Calculated properties

Task: estimate the DFT (PBEsol) result for Rh2PdSn in #139.
Answer: density of states within about 0.2 eV of the Fermi level 1.295 states/eV per atom, mean Fermi velocity 2.597 10⁵ m/s, shear modulus (Hill average) 71.43 GPa, Young's modulus (Hill average) 192.8 GPa, elastic constant C11 286.9 GPa and elastic constant C12 156.9 GPa

Task: estimate the DFT (LDA) result for MgAuP in #129.
Answer: density of states within about 0.2 eV of the Fermi level 0.118 states/eV per atom

Q: What does hybrid DFT (HSE06) give for Ag2ZnPbTe4 in #121?
A: The density of states within about 0.2 eV of the Fermi level is 0.086 states/eV per atom.

Q: What does hybrid DFT (HSE06) give for Sc4AsSb2Bi in #10?
A: The density of states within about 0.2 eV of the Fermi level is 0.105 states/eV per atom, the shear modulus (Hill average) is 43.42 GPa, the Young's modulus (Hill average) is 109.0 GPa, the Poisson's ratio (Hill average) is 0.255, the longitudinal speed of sound in a polycrystal is 4.684 km/s and the transverse speed of sound in a polycrystal is 2.688 km/s.

Task: estimate the N12 result for hcp Cd (remark: doubtful: the k-mesh, or the interpolation on it, may be too coarse).
Answer: density of states within about 0.2 eV of the Fermi level 0.244 states/eV per atom and mean Fermi velocity 13.35 10⁵ m/s

Q: What does DFT (PBEsol) give for Hf2NiAl in Pmm2?
A: The density of states within about 0.2 eV of the Fermi level is 0.931 states/eV per atom, the mean Fermi velocity is 2.179 10⁵ m/s, the shear modulus (Hill average) is 31.17 GPa, the Young's modulus (Hill average) is 86.16 GPa, the Poisson's ratio (Hill average) is 0.382 and the longitudinal speed of sound in a polycrystal is 3.897 km/s.

Q: What does vdW-DF-cx give for Au3Pd in #194?
A: The density of states within about 0.2 eV of the Fermi level is 0.306 states/eV per atom.

Task: estimate the r2SCAN+SOC result for ScPdAg in Cmcm (+1.5% shear strain between [010] and [100]).
Answer: density of states within about 0.2 eV of the Fermi level 0.462 states/eV per atom

Task: estimate the DFT (r2SCAN) result for PdNiIn in #129 (on the lattice of PdNiGe).
Answer: density of states within about 0.2 eV of the Fermi level 0.488 states/eV per atom

Q: What does WC give for Ga2Al3N3P2 in R3m (at 5 GPa)?
A: The density of states within about 0.2 eV of the Fermi level is 0.102 states/eV per atom.

Q: What does r2SCAN+SOC give for Fe2GaV in #225 (-2.25% biaxial strain in the (001) plane, other dimensions held)?
A: The density of states within about 0.2 eV of the Fermi level is 0.037 states/eV per atom, the energy relative to the unstrained cell is 22.10 meV/atom and the mean in-plane stress, positive in tension is -14.60 GPa.

Q: What does DFT (r2SCAN) give for YAg in #63?
A: The density of states within about 0.2 eV of the Fermi level is 0.834 states/eV per atom, the mean Fermi velocity is 3.328 10⁵ m/s, the Drude plasma energy (mean over directions) is 3.656 eV and the resistivity times mean free path, ρλ (mean over directions) is 14.48 10⁻¹⁶ Ω m².

Q: What does DFT (r2SCAN) give for HfTi2AlB in #123 (on the lattice of HfTi2InB)?
A: The density of states within about 0.2 eV of the Fermi level is 0.561 states/eV per atom.

Task: estimate the DFT (PBEsol) result for Ta2CN in #156 (-1% biaxial strain in the (0001) plane).
Answer: density of states within about 0.2 eV of the Fermi level 0.583 states/eV per atom, mean Fermi velocity 3.564 10⁵ m/s, energy relative to the unstrained cell 2.213 meV/atom and mean in-plane stress, positive in tension -2.671 GPa

Task: estimate the OFR2 result for Ta3InC in #63.
Answer: density of states within about 0.2 eV of the Fermi level 0.396 states/eV per atom

Q: What does hybrid DFT (HSE06) give for CaMgSi2Al in #119?
A: The density of states within about 0.2 eV of the Fermi level is 0.317 states/eV per atom.

Task: estimate the DFT (PBEsol) result for cubic Laves phase TaCr2 (+1.5% biaxial strain in the (111) plane).
Answer: density of states within about 0.2 eV of the Fermi level 1.013 states/eV per atom, energy relative to the unstrained cell 6.654 meV/atom and mean in-plane stress, positive in tension 5.293 GPa

Q: What does LAK give for ZrInSi2 in P4/mmm?
A: The density of states within about 0.2 eV of the Fermi level is 0.546 states/eV per atom.

Q: What does hybrid DFT (HSE06) give for HfTiNbSn in #99?
A: The density of states within about 0.2 eV of the Fermi level is 0.453 states/eV per atom, the mean Fermi velocity is 5.083 10⁵ m/s, the shear modulus (Hill average) is 58.74 GPa, the Young's modulus (Hill average) is 153.5 GPa, the elastic constant C11 is 181.7 GPa and the elastic constant C12 is 119.5 GPa.

Q: What does hybrid DFT (HSE06) give for RuWN in Imma?
A: The density of states within about 0.2 eV of the Fermi level is 0.340 states/eV per atom.

Task: estimate the LDA (VWN) result for VIrAl2 in #123.
Answer: density of states within about 0.2 eV of the Fermi level 0.796 states/eV per atom and mean Fermi velocity 3.492 10⁵ m/s

Q: What does optB88-vdW give for YAu2Mg2 in #139?
A: The density of states within about 0.2 eV of the Fermi level is 0.529 states/eV per atom.

Q: What does optB86b-vdW give for Nb2Hf2GeSi in P4mm (on the lattice of Nb2Ti2GeSi)?
A: The density of states within about 0.2 eV of the Fermi level is 0.564 states/eV per atom.

Task: estimate the DFT (r2SCAN) result for SrAuCuGe2 in #119.
Answer: density of states within about 0.2 eV of the Fermi level 0.303 states/eV per atom

Task: estimate the optB88-vdW result for PtAu3 in C2/m (-2.4% biaxial strain in the (001) plane).
Answer: density of states within about 0.2 eV of the Fermi level 0.385 states/eV per atom and mean Fermi velocity 8.041 10⁵ m/s

Task: estimate the optB88-vdW result for NiAs-type TiAs in #194.
Answer: density of states within about 0.2 eV of the Fermi level 0.848 states/eV per atom and mean Fermi velocity 2.810 10⁵ m/s

Q: What does hybrid DFT (HSE06) give for In3BiTe4 in I4/mmm (remark: doubtful)?
A: The density of states within about 0.2 eV of the Fermi level is 0.503 states/eV per atom.

Task: estimate the hybrid DFT (HSE06) result for Zn2InSb2 in #164.
Answer: density of states within about 0.2 eV of the Fermi level 0.297 states/eV per atom, shear modulus (Hill average) 12.91 GPa, Young's modulus (Hill average) 35.29 GPa, elastic constant C11 75.95 GPa, elastic constant C12 42.35 GPa and elastic constant C13 25.42 GPa

Task: estimate the WC+SOC result for CdO in Fm-3m.
Answer: density of states within about 0.2 eV of the Fermi level 0.235 states/eV per atom and mean Fermi velocity 2.293 10⁵ m/s

Task: estimate the DFT (PBEsol) result for Y4Ir3Pd in #123.
Answer: density of states within about 0.2 eV of the Fermi level 0.512 states/eV per atom

Task: estimate the MS-PBEl result for B19 TiAu martensite (+1% biaxial strain in the (001) plane).
Answer: density of states within about 0.2 eV of the Fermi level 0.792 states/eV per atom, mean Fermi velocity 3.469 10⁵ m/s, spin polarisation near the Fermi level 13.86 %, largest spin moment on one atom 0.849 μB, energy relative to the unstrained cell 1.992 meV/atom and mean in-plane stress, positive in tension 2.125 GPa
As measured, unstrained TiAu (orthorhombic Pmma) has an ordered moment of 0.15 μB (for Ti, neutron diffraction).

Task: estimate the hybrid DFT (HSE06) result for Nb3Mo3RuRh in #25.
Answer: density of states within about 0.2 eV of the Fermi level 0.759 states/eV per atom